First-principles data

Ca2LaBiO6 (R-3), (11-20) surface, 6.0 Å film
functional: PBEsol
calculated band gap: 1.29 eV

CrPd3Cu3 (P6_3/m), (0001) facet, 8.8 Å film
functional: HSE06
remark: not the ground state
calculated band gap: 0.00 eV

Co2Ag (P-3m1)
functional: LDA
calculated band gap: 0.00 eV

InGa3 (I4/mmm), (100) surface, 6.1 Å film
functional: optB88-vdW
calculated band gap: 0.00 eV

BaCdSe2O8 (P-1)
functional: HSE06
calculated band gap: 5.03 eV

LiBi (P4/mmm), (110) surface, 16.5 Å film
functional: optB86b-vdW
calculated band gap: 0.00 eV
experimental value: bulk LiBi (α, L1_0, P4/mmm): band gap 0 eV (a metal, no gap)

Cd8La2LiZn (Pmm2)
functional: MS-B86bl
calculated band gap: 0.00 eV

Pb3SnSe4 (P4/mmm), (110) facet, 9.1 Å film
functional: GW (G0W0@r²SCAN)
calculated band gap: 0.92 eV

CaNbO3 (R3c), (11-20) facet, 11.1 Å film
functional: HSE06
calculated band gap: 0.00 eV

TaSe2 (Cmce), two-dimensional structure, 1 layer
functional: HSE06+D3(BJ)
calculated band gap: 0.00 eV
experimental value: bulk TaSe2 (phase not stated): band gap 0 eV (a metal, no gap)

KTaO3 (R-3), (11-20) facet, 10.9 Å film
functional: HISS
calculated band gap: 6.81 eV
experimental value: bulk KTaO3 (perovskite, Pm-3m): band gap 3.5 eV

Co3Ga2 (P4/mmm), (110) facet, 5.9 Å film
functional: HSE06
calculated band gap: 0.00 eV

Si2Te3 (P-31m), sheet, 2 layers
functional: r²SCAN+rVV10
calculated band gap: 0.00 eV
experimental value: bulk Si2Te3 (hexagonal, P-31c): band gap 1.89 eV

Na2MgSnSe4 (I-4), (100) facet, 13.8 Å film
functional: HSE06
calculated band gap: 2.61 eV

SrMgAu2Ge2 (P-3m1), (11-20) surface, 6.6 Å film
functional: r2SCAN
calculated band gap: 0.00 eV

Al2V2O7 (C2/c)
functional: GW (G0W0@r²SCAN)
calculated band gap: 1.75 eV

NbPtGe (P-6m2), (11-20) facet, 10.8 Å film
functional: r2SCAN
calculated band gap: 0.00 eV
experimental value: bulk NbPtGe (Pnma): band gap 0 eV (metallic, no gap)

Ba2SiGeTe6 (P1)
functional: MS0
calculated band gap: 1.26 eV

ZrPtSe2Te2 (Cm), two-dimensional structure, 1 layer
functional: HSE06+D3(BJ)
calculated band gap: 0.79 eV

Ta3Ni2 (I4/mmm)
functional: HSE06
calculated band gap: 0.00 eV

BaBePH (P3m1), (11-20) surface, 9.9 Å film
functional: r²SCAN+D4
calculated band gap: 1.60 eV

Zr3CuAl3Si2 (P-62m)
functional: LDA
calculated band gap: 0.00 eV

Sc5ZrAu4 (P4/mmm), (101) facet, 9.8 Å film
functional: HSE06
calculated band gap: 0.00 eV

La2Se3 (R-3c), (0001) surface, 9.8 Å film
functional: HSE06
calculated band gap: 3.21 eV
experimental value: bulk La2Se3 (I-43d): band gap 2.3 eV

Mg8La, (110) slab, about 14 Å thick ({100} on the underlying cubic axes), with In for the outermost Mg
functional: HSE06
calculated band gap: 0.00 eV

Hf3Fe4In (C2/m)
functional: HSEsol
calculated band gap: 0.00 eV

In2Te (P-3m1), (0001) surface, 11.0 Å film
functional: r²SCAN+SOC
calculated band gap: 0.00 eV

FeCo8Ni3 (P-31m), (10-10) facet, 11.1 Å film
functional: HSE06
calculated band gap: 0.00 eV

Sc2SbBi (Pbcm), (100) surface, 8.3 Å film
functional: HISS
remark: doubtful
calculated band gap: 0.40 eV

YRh2B2C (I4/mmm), (100) surface, 9.4 Å film
functional: HISS+SOC
calculated band gap: 0.00 eV

ordered In0.4Al0.6Sb (Imm2), (100) facet, 8.9 Å film
functional: HSE06
calculated band gap: 1.38 eV

NiSbO2 (C222_1), (110) facet, 8.8 Å film
functional: r2SCAN
calculated band gap: 0.00 eV